Q: What does r2SCAN+rVV10 give for Th2HgTe (Fm-3m, no. 225)?
A: The ΔEf is -0.61 eV/atom.

Q: What does r²SCAN give for the (116) Mg5RhPd5Pb surface (I-4m2, no. 119) (remark: on (116), S next to Mg and Rh, H to Pd and Rh)?
A: The r2SCAN energy of H2S fragments coadsorbed on neighboring sites is -2.07 eV.

Q: What does r²SCAN give for a He interstitial in Ca3CrN3 (P6_3/m, no. 176) (remark: in a cell of 14 atoms)?
A: The E_bind (single He interstitial) is -0.65 eV and the relaxation volume of one He interstitial is -0.5 Å3.

Q: What does HSE06 give for iridium diarsenide (P2/c, no. 13)?
A: The computed minimum direct energy gap is 1.19 eV and the bandgap calculated with spin–orbit coupling (SOC) is 0.82 eV.
As measured, IrAs2 (P21/c) has an optical gap of 1.0 eV (300 K, direct, approximate).

Q: What does r²SCAN give for the (0001) YRh3 surface (P6_3/mmc, no. 194)?
A: The surface energy γ is 1.97 J/m^2.

Task: estimate the r2SCANh result for Li12AuZr4Nb3Te8O48 (P1).
Answer: ΔEf -1.99 eV/atom

Q: What does r2SCAN+rVV10 give for PdAuBi3 (Pm, no. 6)?
A: The K0 is 66 GPa.

Task: estimate the r2SCAN+rVV10 result for La6CuW2O13Cl5 (P-1, no. 2).
Answer: density ρ 6.63 g/cm^3, energy relative to competing phases 39 meV/atom and cohesive energy Ec 6.45 eV/atom

Q: What does r2SCAN+rVV10 give for Mg2Hg2TeSe3 (C2, no. 5)?
A: The ΔEf is -0.76 eV/atom.

Q: What does r²SCAN give for Cu2GeS3 (Imm2)?
A: The computed electronic band gap is 0.00 eV.
Experiment gives Cu2GeS3 (Cc) a band gap of 1.59 eV (exciton photoluminescence).

Q: What does r²SCAN give for the (10-14) TmYBi2 surface (R-3m, no. 166) (slab: large)?
A: The COOH adsorption energy (r2SCAN) is -0.69 eV.

Q: What does r²SCAN give for Sc3Hg2N2 (R-3m, no. 166)?
A: The ΔEf is -1.38 eV/atom.

Q: What does r2SCAN+rVV10 give for Sc6Sb5Se (C2/m, no. 12)?
A: The shear modulus of elasticity is 45 GPa and the Young modulus is 113 GPa.

Task: estimate the r2SCAN+U+rVV10 result for the (001) surface of Cu2Ge3O8 (C2/m).
Answer: surface energy γ 0.35 J/m^2

Task: estimate the r2SCAN+rVV10 result for the (101) surface of CsTaWN4 (I-4) (remark: may be polar).
Answer: surface energy γ 1.47 J/m^2

Task: estimate the r²SCAN result for HfTi2 (P6/mmm, no. 191).
Answer: largest site-resolved magnetic moment 0.71 μ_B, saturation magnetisation μ_0M_s 0.00 T, modulus of the electron spin polarization P(EF) 0.00 % and energy change from FM to the most stable non-FM ordering -16 meV per magnetic atom

Task: estimate the rev-vdW-DF2 result for BiTe2 (P-3m1, no. 164).
Answer: atomic volume 33.7 Å3/atom

Task: estimate the r2SCAN+U result for spinel MnIn2O4 (elements: metals).
Answer: lowest formation energy of an AB + BA antisite defect pair 0.58 eV

Q: What does r²SCAN give for LiBaMgInSe4 (I-4, no. 82)?
A: The ΔEf is -1.46 eV/atom.

Q: What does r2SCAN+U give for Y18FeMo5O36 (P-3)?
A: The Young modulus is 162 GPa.

Task: estimate the r2SCAN+rVV10 result for Pd4Pt9Hg4Bi10 (P-1).
Answer: density ρ 14.34 g/cm^3, energy relative to competing phases 57 meV/atom, cohesive energy Ec 3.96 eV/atom and DOS at EF 0.41 per eV per atom

Q: What does r2SCAN, against HSE06's band edges give for B on the Si site in CsAlSi4Te10 (I-4, no. 82)?
A: The energy of the defect's acceptor level (E_VBM = 0) is 1.01 eV and the min(ET − EV, EC − ET) for the deepest defect level is 1.01 eV.

Q: What does r²SCAN give for V4Mn3Co (Im-3m)?
A: The ΔEf is -0.16 eV/atom.

Task: estimate the r2SCANh result for Ag14In6Ga7IrO28 (P-3, no. 147).
Answer: density ρ 7.53 g/cm^3 and energy relative to competing phases 54 meV/atom